Within r²SCAN, In$_5$AlN$_3$Sb$_3$ in Pm, monoclinic (constrained to the Ga$_5$AlN$_3$Sb$_3$ lattice) is found to have a density of states within about 0.4 eV of the Fermi level of 0.209 states/eV per atom.

Within GGA-PBE, V$_3$NiC$_3$ in Cmcm, orthorhombic is found to have a volume of 9 Å³/atom.

InGaPAs in P3m1, trigonal (+2% equibiaxial strain in (0001)) was studied in GGA-PBE, where its lattice constant a equals 4.207 Å, its lattice constant c equals 13.53 Å, its density equals 4.651 g/cm³, its mean distance to the nearest neighbour equals 2.513 Å, its shortest distance from In to its first shell of neighbours equals 2.576 Å and its longest distance from In to its first shell of neighbours equals 2.682 Å.

Within MACE-MPA-0 (machine-learned potential), InSn in R$\bar{3}$m, rhombohedral is found to have an energy relative to the C2/m structure of 0.00 meV/atom.

K3ScCl6 in Fm-3m was studied in GGA-PBEsol (remark: doubtful), where its electron effective mass equals 2.24 m_e.

Within r²SCAN, KClF$_4$ in I4/mcm, tetragonal is found to have an electron effective mass of 1.61 m_e.

Within GGA-PBE, InGa$_2$N$_3$ in I$\bar{4}$m2, tetragonal (-2% uniaxial deformation along [001]) is found to have a hole mass (harmonic mean over directions) of 0.184 m_e, an energy relative to the unstrained cell of 2.164 meV/atom and a uniaxial stress, positive in tension of -2.397 GPa.

Within DFT-LDA, CdP4 in P41212 is found to have a calculated band gap of 1.1 eV. In the lab, CdP4 (P21/c) shows a band gap of 0.91 eV.